Calculations on perovskite BaZrS$_3$ with r2SCAN yield a cell parameter a of 8.798 Å, a b lattice parameter of 3.900 Å and a length of lattice vector c of 14.44 Å. In experiments on it, a = 7.053, b = 9.973 Å (orthorhombic distorted perovskite (GdFeO3 type), powder, Pnma setting, X-ray diffraction, on the paper's own axes).

Calculations on a substitutional Hf impurity at the Bi site (3-fold site) in BiSbS$_3$ (Cm) (on 1 of 6 sublattice sites) with PBE+D3(BJ) yield a cell parameter a of 14.41 Å, a b lattice parameter of 3.881 Å, a length of lattice vector c of 8.554 Å, a mean dopant–neighbour distance over the 3 closest atoms of 2.443 Å and a relative change in volume per atom of -1.557 %.